Calculated properties

Compound, Symmetry, Case, expt., Functional, Remark, Result
TiZrBa2O6, "P4/mmm, tetragonal", -, -, PBEsol, -, hole mass (harmonic mean over directions) 1.222 m_e
FeCo3, Cmmm, +0.75% uniaxial strain along [001], -, BLYP, -, net moment 1.9 μB per atom
LaB6, "Pm-3m, cubic", -, "highest zone-centre phonon = 1234 cm⁻¹ (powder, Raman scattering)", PBEsol, without LO-TO splitting, top optical phonon 1286 cm⁻¹
InYN2, "P4/nmm, tetragonal", (001) plane strained biaxially by -0.75%, -, PBE, doubtful, static permittivity 57
PtTi2TaSi4, "Pmmm, orthorhombic", -, -, PET-OMat-S (machine-learned potential), -, lowest optical phonon at the zone centre (negative if imaginary) -120.7 cm⁻¹
cubic SnBaO3, "Pm-3m, cubic", -1% [111] uniaxial strain, "SnBaO3 (cubic perovskite, Pm-3m): highest zone-centre phonon = 723 cm⁻¹ (single crystal, LO3 mode, flux-grown, far-IR spectroscopy)", PBEsol, without LO-TO splitting, top optical phonon 621 cm⁻¹
SnK2BrClI4, "I4mm, tetragonal", -, -, PBE, -, mean electron mass 0.51 electron masses
AlGaN2, R3m, -, -, PET-OMat-S (machine-learned potential), -, elastic constant C44 98.58 GPa
Ti3ScN4, "Pm-3m, cubic", at the lattice parameters of ScIn3N4, -, PET-OMAD-S (machine-learned potential), -, longitudinal speed of sound in a polycrystal 7.189 km/s; transverse speed of sound in a polycrystal 4.630 km/s; elastic Debye temperature 656.2 K
Ni4Co2FeMn, "Pmm2, orthorhombic", -, -, PBEsol, -, longest distance from Mn to its first shell of neighbours 2.495 Å
ordered Ge0.2Si0.8C, "I-4m2, tetragonal", "+2.4% strain along the [110] axis, no transverse cell relaxation", -, r²SCAN+D3(BJ), doubtful, mean electron mass 0.30 electron masses
AgLiO, "R3m, rhombohedral", -, -, PBE, -, density 5.891 g/cm³; mean distance to the nearest neighbour 2.109 Å; lattice constant a 3.227 Å; lattice constant c 49.07 Å
Mg2Hg2Se3Te, Cm, -, -, HSE06@PBE, -, computed smallest direct gap 0.990 eV
GaYN2, "I4_1/amd, tetragonal", at the lattice parameters of YAlN2, -, MS2, -, computed band gap 1.9 eV
Cu4SnN4, P-43m, -, -, r2SCAN, -, lattice constant a 4.750 Å; density 6.646 g/cm³; mean distance to the nearest neighbour 2.032 Å
GaTlTe2, "I4/mcm, tetragonal", "-4.5% strain along the [001] axis, no transverse cell relaxation", -, PBEsol, -, "energy relative to the unstrained cell 14.56 meV/atom; uniaxial stress, positive in tension -3.613 GPa"